[DFT (PBE)] bismuth bromide (BiBr3), sheet: computed band-gap energy = 3.0 eV
[PET-OMat-S (machine-learned potential)] orthorhombic SrCaGe (Pnma): cell volume per atom = 31 Å^3/atom [measured: volume = 30.77 Å³/atom (diffraction)]
[DFT (PBE)] monoclinic ScGa2Al3N6 (C2/m): hole effective mass mh* harmonically averaged over directions = 0.543 m0
[PET-MAD-S 1.6 (machine-learned potential)] Pt3Au2Cu (C2/m), (100) surface, 12.9 Å film: surface energy γ = 1.6 J/m²
[HSEsol] Sn2GeSi (R3m): computed Eg (direct) = 0.486 eV
[r2SCAN+D3(BJ)] 3R-MoSSe (R3m), sheet, 3 layers (remark: doubtful: the gap is so narrow that the bands may be crossed or inverted): computed Eg (direct) = 0.268 eV
[DFT (PBE)] cubic palladium ditelluride (PdTe2) (Pa-3), (001) surface plane, 10.2 Å film: E_vac − EF = 4.5 eV
[HSEsol] (11-20)-oriented rhombohedral Al2CS surface (R3m), 3.4 Å film: electron affinity (EA) = 2.7 eV
[MACE-MPA-0 (machine-learned potential)] Nb2CSn MAX phase (P63/mmc), P substituting for C, 1 in 8: substitutional energy = 0.3 eV
[PBE+D3(BJ)] AuI (P42/ncm), sheet, 2 layers: energy of cleavage = 0.3 J/m²
[DFT (PBE)] cubic In3GaP4 (P-43m): cell volume per atom = 25 Å^3/atom
[DFT (PBE)] orthorhombic iron diantimonide (FeSb2) (Pnnm), (010) surface plane, 16.3 Å film: average DOS within approximately ±0.2 eV of the Fermi level = 0.848 states/eV per atom, spin polarisation in the vicinity of the Fermi level = -34.09 %, maximum atom-resolved spin moment = 2.047 μ_B
[DFT-LDA] zinc-blende InSb (F-43m): a = 6.462 Å, calculated density = 5.824 g/cc, average nearest-neighbor distance = 2.798 Å, avg. distance from In to its 4 NNs = 2.798 Å [measured: a = 6.46 Å (zincblende, single crystal, 300 K), density = 5770 kg/m³ (cubic -43m)]
[DFT-LDA] Mn2ZnAl (P4/mmm) (remark: doubtful: it includes the strain energy of another functional's geometry): formation energy from the elements = -0.1 eV atom⁻¹
[DFT (PBEsol)] tetragonal Y2Pd2Pb (P4/mbm) (remark: doubtful): average DOS within approximately ±0.2 eV of the Fermi level = 0.561 states/eV per atom
[rev-vdW-DF2] 1T-titanium ditelluride, sheet, 5 layers: average DOS within approximately ±0.2 eV of the Fermi level = 0.493 states/eV per atom